Computed values

## rubidium nickel oxide Rb₂NiO₂ in I4/mmm
r2SCAN results
volume: 22.6 Å³/atom
observed: volume 22.82 Å³/atom (diffraction)